First-principles data

monoclinic Co2PdNi4 in C2/m was studied in EAM (force field), where its average volume per atom equals 11.7 Å3/atom.
monoclinic ordered In0.5Ga0.5Te0.5Se0.25S0.25 in Cm was studied in PBEsol+D3(BJ) (remark: doubtful: it includes the strain energy of another functional's geometry), where its enthalpy of mixing ΔH_mix from the Cm end members In4Te2SeS and Ga4Te2SeS equals 3.420 meV per atom.
Within r²SCAN, monoclinic BiVP2Br2 in Pm is found to have a theoretical band gap E_g of 0.00 eV.
The (100) surface of Sc2S2Se in I-4m2 (5.7 Å film) was studied in r2SCAN+D3(BJ), where its conduction band minimum below the vacuum level equals 5.32 eV.
In experiments on WS2 (R3m), the ionisation energy is 5.74 eV (film, 1 layer). Within LDA, a sheet of 3R-WS2 in R3m (2 layers) (remark: doubtful) is found to have an ionization energy of 5.43 eV.
A Ga-for-Ge substitution in trigonal KAlGeO4 in P31c (site fraction 1/6) was studied in LDA, where its total magnetization of the cell equals 1 Bohr magnetons and its maximum site-projected spin moment equals 0.195 Bohr magnetons.
When BN (P-6m2) is measured, the optical gap is 6.04 eV (deep-UV cryogenic micro-photoluminescence of the exciton). Within HSE06@PBE, BN in P-6m2 is found to have a theoretical largest E_g near the Fermi energy of 5.633 eV and a theoretical energy of the lowest unoccupied state relative to the highest occupied state of 5.633 eV.
Within r2SCAN+rVV10, a sheet of PbBr2 in Pnma (1 layer) (remark: doubtful) is found to have a reciprocal of the direction-averaged inverse hole effective mass of 2.480 m₀.
A neutral Hf-on-Zr antisite in Hf3ZrN4 in Cm (40-atom cell, from the pure elements) was studied in r²SCAN (remark: doubtful: it includes the strain energy of another functional's geometry), where its formation enthalpy equals 0.10 eV.
monoclinic Zr2O2STe(1 0 0) in P21 (film thickness 11.6 Å) was studied in HSE06@PBE, where its conduction band minimum below the vacuum level equals 3.67 eV.
A neutral vacancy on the Ge sublattice in rhombohedral ordered Ge0.25Si0.75 in R-3 (32-atom host supercell) was studied in GGA-PBEsol, where its electronic density of states near the Fermi level (within about 0.4 eV) equals 0.204 states/eV per atom.
orthorhombic ordered In0.5Ga0.5S(1 0 0) in Pmn21 (film thickness 3.8 Å) was studied in GGA-PBEsol, where its conduction band minimum below the vacuum level equals 4.47 eV.